DFT results

- orthorhombic ZrPtSi in Pnma, ε_[001] = +1%, uniaxial: r2SCAN+SOC mean atomic volume 16.4 Å³/atom [experiment: unstrained ZrPtSi (Pnma): volume 16.17 Å³/atom (295 K, diffraction)]
- tetragonal InFeRh<sub>4</sub>Al<sub>2</sub> in P4/mmm: N12 (remark: not the ground state) mean atomic volume 14.0 Å³/atom
- orthorhombic calcium peroxide (CaO<sub>2</sub>) in Pna2<sub>1</sub>: OFR2 mean atomic volume 12.3 Å³/atom
- rhombohedral CoPd<sub>5</sub> in R32, under 6 GPa: MS-PBEl mean atomic volume 13.8 Å³/atom
- Co3Pt5 in P4/mmm: PET-OMat-S (machine-learned potential) mean atomic volume 14.0 Å³/atom
- lanthanum zirconate pyrochlore, (001)-plane biaxial strain: +2%: DFT-r2SCAN mean atomic volume 14.7 Å³/atom [experiment: unstrained La2Zr2O7 (Fd-3m): volume 14.26 Å³/atom (diffraction)]
- tetragonal Pt<sub>2</sub>AuAl in P4/mmm: DFT-r2SCAN mean atomic volume 15.3 Å³/atom
- Nb5Mo in P4/mmm: DFT-PBEsol mean atomic volume 17.1 Å³/atom
- monoclinic Mo<sub>5</sub>Fe in C2/m: DFT-r2SCAN mean atomic volume 15.2 Å³/atom
- lanthanum manganese aluminum sulfide (La3MnAlS7) in No. 173, magnetic moments reversed on every other (0001) plane: DFT-PBEsol mean atomic volume 21.9 Å³/atom
- tetragonal rutile vanadium dioxide: MACE-MPA-0 (machine-learned potential) mean atomic volume 10.3 Å³/atom [experiment: volume 9.77 Å³/atom (diffraction)]
- triclinic C<sub>32</sub>H<sub>26</sub>N<sub>2</sub>O<sub>4</sub> in P-1: SevenNet-0+D3(BJ) (machine-learned potential) (remark: doubtful: it relaxed to a cell whose proportions differ from the given one's by over 8%) mean atomic volume 8.4 Å³/atom [experiment: volume 8.84 Å³/atom (150 K, diffraction)]